{"compound": "Mn2Fe2Co (010)", "space_group": "Cm", "system": "3.6 Å film", "method": "r2SCAN", "density of states N(E) averaged over approximately EF ± 0.2 eV [states/eV per atom]": 0.637, "spin polarization near the Fermi level [%]": -49.20, "max. atomic spin moment ms [μ_B]": 3.779}
{"compound": "TiNbN2", "space_group": "I41/amd", "method": "LDA", "density of states N(E) averaged over approximately EF ± 0.2 eV [states/eV per atom]": 0.449}
{"compound": "lautite (CuAsS)", "space_group": "Pnma", "system": "(001) surface, 10.7 Å film", "method": "LDA", "density of states N(E) averaged over approximately EF ± 0.2 eV [states/eV per atom]": 0.428}
{"compound": "Zr3RuW2Si3", "system": "slab cut parallel to the (010) plane, about 12 Å thick ({10-10} on the underlying hexagonal axes)", "method": "r2SCAN", "density of states N(E) averaged over approximately EF ± 0.2 eV [states/eV per atom]": 0.687}
{"compound": "fcc zirconium (111)", "system": "5.1 Å film", "method": "PBE", "density of states N(E) averaged over approximately EF ± 0.2 eV [states/eV per atom]": 1.935}
{"compound": "MnP-type palladium monogermanide", "space_group": "Pnma", "method": "PBE", "density of states N(E) averaged over approximately EF ± 0.2 eV [states/eV per atom]": 0.238}
{"compound": "BaMnGe", "space_group": "P4/nmm", "method": "r2SCAN", "remark": "doubtful: this method may have relaxed the cell to another structure than the given one", "density of states N(E) averaged over approximately EF ± 0.2 eV [states/eV per atom]": 0.658, "spin polarization near the Fermi level [%]": -13.40, "max. atomic spin moment ms [μ_B]": 2.768, "experiment": "ordered moment = 3.7 μB (powder, for Mn, neutron diffraction)"}
{"compound": "MoNi", "space_group": "P4/mmm", "method": "PBE", "density of states N(E) averaged over approximately EF ± 0.2 eV [states/eV per atom]": 1.056, "mean Fermi velocity ⟨vF⟩ [10⁵ m/s]": 3.932}
{"compound": "VRh2Sn", "space_group": "I4/mmm", "system": "(100) surface, 6.0 Å film", "method": "r2SCAN", "density of states N(E) averaged over approximately EF ± 0.2 eV [states/eV per atom]": 0.853, "spin polarization near the Fermi level [%]": 20.83, "max. atomic spin moment ms [μ_B]": 2.298}
{"compound": "HfWO4 (010)", "space_group": "Cmmm", "system": "7.0 Å film", "method": "PBE", "density of states N(E) averaged over approximately EF ± 0.2 eV [states/eV per atom]": 0.686}
{"compound": "AlVSe2S2", "space_group": "Pm", "system": "two-dimensional (2D) nanosheet, 2 layers", "method": "LDA", "remark": "doubtful", "density of states N(E) averaged over approximately EF ± 0.2 eV [states/eV per atom]": 0.414, "spin polarization near the Fermi level [%]": 29.50}
{"compound": "ordered Sn0.75Si0.25", "space_group": "P3m1", "method": "PBEsol", "density of states N(E) averaged over approximately EF ± 0.2 eV [states/eV per atom]": 0.098}
{"compound": "SrAg2As2 (100)", "space_group": "P4/nmm", "system": "4.4 Å film", "method": "LDA", "density of states N(E) averaged over approximately EF ± 0.2 eV [states/eV per atom]": 0.495}
{"compound": "Y2BNBr2", "space_group": "Cm", "method": "LDA", "density of states N(E) averaged over approximately EF ± 0.2 eV [states/eV per atom]": 0.335}
{"compound": "NiTeSe", "space_group": "P3m1", "system": "(11-20) surface, 3.7 Å film", "method": "PBEsol", "density of states N(E) averaged over approximately EF ± 0.2 eV [states/eV per atom]": 0.431}
{"compound": "diruthenium phosphide (111)", "space_group": "Fm-3m", "system": "9.5 Å film", "method": "r2SCAN+rVV10", "density of states N(E) averaged over approximately EF ± 0.2 eV [states/eV per atom]": 1.254}